DFT results

rSCAN predicts that a 2D sheet of Cu₂S₂Se₂W in P2 (1 layer) has an IP of 5.67 eV.

GGA-PBEsol gives a neutral native Ge interstitial in beta-Ge₃N₄ (28-atom cell) a largest displacement magnitude among host-lattice atoms of 0.062 angstrom.

When AsGa (phase not stated) is measured, the band gap is 1.43 eV (near room temperature). GLLB-SC predicts that wurtzite AsGa in P6₃mc has a calculated bandgap energy of 1.02 eV.

GGA-PBEsol predicts that Ti5Te2Se2 in C2/m has a wavenumber of the lowest-lying optical phonon at the Brillouin zone centre (negative if imaginary) of 94.93 cm^-1.

GGA-PBEsol gives GeN₈Si₅ in R3̄m a volume per atom of 8.6 Å3/atom.

GGA-PBE gives S₅Se₂Sn₄Te in Cm a mean nearest-neighbour (NN) distance of selenium for a coordination number of 3 of 2.755 angstrom and a mean nearest-neighbour (NN) distance of tellurium for a coordination number of 3 of 2.924 angstrom.

PET-OMAD-S (machine-learned potential) gives a neutral Al-on-In antisite in AlInN₂ in R3m (28-atom cell, from the pure elements) an E_f of -3.21 eV.

GGA-PBEsol predicts that the neutral S vacancy in CSZr₂ MAX phase in P6₃/mmc (32-atom cell, from the pure elements) has an E_f of 4.33 eV.

GGA-PBEsol predicts that the neutral Hf vacancy (site 1 of 2) in Hf₃O₈Zr in Pmm2 (24-atom cell) has a M_tot per cell of 4 μB and a largest on-site spin moment of 0.607 μB.

GGA-PBEsol gives Si₂TaTi in Immm (under +1% of biaxial strain in the (010) plane (on the ordered crystal's own axes)) a near-Fermi-level density of states (DOS, window half-width ≈ 0.4 eV) of 0.519 states/eV per atom.

GGA-PBE gives O₈TiVW₂ in Cmmm (remark: doubtful) a wavenumber of the lowest-lying optical phonon at the Brillouin zone centre (negative if imaginary) of 145.2 cm^-1.

GGA-PBE gives the neutral Mg vacancy in MgS₂SeZn₂ in P3m1 (24-atom cell, from the pure elements) (remark: doubtful: it includes the strain energy of another functional's geometry) an E_f of 5.03 eV.

DFT-LDA gives a film, in (101̄0) orientation, of CrTe (about 10 Å thick) a vacuum work function of 4.68 eV.

GGA-PBEsol predicts that PbS₂Se₂Sn₃ in P4/mmm (remark: doubtful: the cell and its end members may not have kept one structure) has a mixing energy relative to Sn₃PbSe₄ and Sn₃PbS₄ in the Pm3̄m structure of 17.11 meV atom⁻¹.

In the lab, O6ThTi2 (C2/m) shows a = 9.822, b = 3.824, c = 7.036 Å (on the paper's own axes) and a density of 6.08 g/cm³ (synthetic, solid-state reaction at 1610 C, X-ray diffraction). r2SCAN meta-GGA predicts that O₆ThTi₂ in C2/m has an a-axis lattice constant of 9.851 angstrom, a lattice constant b of 3.822 angstrom, a lattice parameter c of 7.050 angstrom, a theoretical density of 6.066 g/cm3, an average nearest-neighbor distance of 1.937 angstrom and a β (conventional cell) of 119.1 degrees.

GGA-PBE gives an In-for-Sn substitution (site 2 of 2) in O₄SiSn in P2 (1 in 6) a M_tot per cell of 1 μB and a largest on-site spin moment of 0.155 μB.

DFT-LDA predicts that a neutral V vacancy in VMoN2 in P-6m2 (32-atom cell, from the pure elements) (remark: doubtful: it includes the strain energy of another functional's geometry) has an E_f of 3.91 eV.

HSE06 hybrid DFT predicts that the neutral Sb vacancy in a sheet of BiSbSeTe₂ (20-atom cell) has a calculated highest occupied to lowest unoccupied eigenvalue gap of 0.000 eV.

revPBE gives Ni substituting for Ir in C15 CaIr2 in Fd-3m (1 in 16) (remark: doubtful: it includes the strain energy of another functional's geometry) a substitution energy of 0.10 eV.

PBE0@PBE gives a (110)-oriented GeO₄Si surface in C222₁ (10.0 Å film) a calculated smallest valence-to-conduction band gap at the same k-point of 6.498 eV.

GGA-PBEsol gives a (110)-oriented Fe₂Ni₃Ru surface in P4/mmm (3.5 Å film) a vacuum work function of 4.82 eV.

GGA-PBE predicts that the (0001) surface of GaAlO3 in R-3 (8.8 Å film) has an E_vac − E_CBM of 2.84 eV.

DFT-LDA predicts that a (110)-oriented CsCl-type MgRh surface (6.6 Å film) has a near-Fermi-level density of states (DOS, window half-width ≈ 0.2 eV) of 0.978 states/eV per atom.

PBEsol+D3 predicts that Al₂AsGa₄P₅ in P1 has a heat of formation of -0.42 eV/atom.